First-principles data

## TaNbN (space group P31m, No. 157), Sb on the Ta site (Sb_Ta), 11.1% Sb
DFT (r2SCAN) results
D(E) averaged from about 0.4 eV below to about 0.4 eV above EF: 0.377 states/eV per atom

## LaNi2Ge2 (100) surface (space group I4/mmm, No. 139), 4.2 Å film
DFT (r2SCAN) results
surface energy γ: 1.31 J/m^2

## GaAlBAs3 (11-20) surface (space group P3m1, No. 156), 3.8 Å film
DFT-PBE results
calculated smallest valence-to-conduction band gap at the same k-point: 1.615 eV

## NaCl-type lithium bromide (001) surface, 13.5 Å film
revPBE+D3(BJ) results
E_vac − E_VBM: 6.77 eV

## AlGa2As3 (space group Cm, No. 8), neutral As vacancy (V_As) (next to 2 Al and 2 Ga), 36-atom cell
DFT (r2SCAN) results
calculated widest gap in the density of states around EF: 0.529 eV
calculated energy of the lowest unoccupied state relative to the highest occupied state: 0.000 eV

## CuInSSe (010) surface (space group Cc, No. 9), 8.1 Å film
MACE-MPA-0+D3(BJ) (machine-learned potential) results
surface energy γ: 0.60 J/m^2

## HfZrTiSiO8 (space group Imm2, No. 44)
MACE-MPA-0 (machine-learned potential) results
B0: 196 GPa

## L12 Au3Cu
DFT (r2SCAN) results
average band velocity magnitude at EF: 8.969 10⁵ m/s

## ZrSe3, sheet
DFT-PBE results
EA: 4.90 eV

## gamma-TeO2 (space group P212121)
DFT-PBE results
calculated smallest valence-to-conduction band gap at the same k-point: 3.122 eV
experiment: TeO2 (alpha-TeO2 (paratellurite), P41212): smallest direct gap = 3.79 eV (powder, diffuse reflectance spectroscopy)

## Na2LiGa3S3Se3 (space group P31m, No. 157)
DFT-PBE results
E_f: -0.78 eV atom⁻¹

## Ge2CO2 (space group I-4m2), sheet, 2 layers
DFT (LDA) results
E_vac − E_VBM: 7.88 eV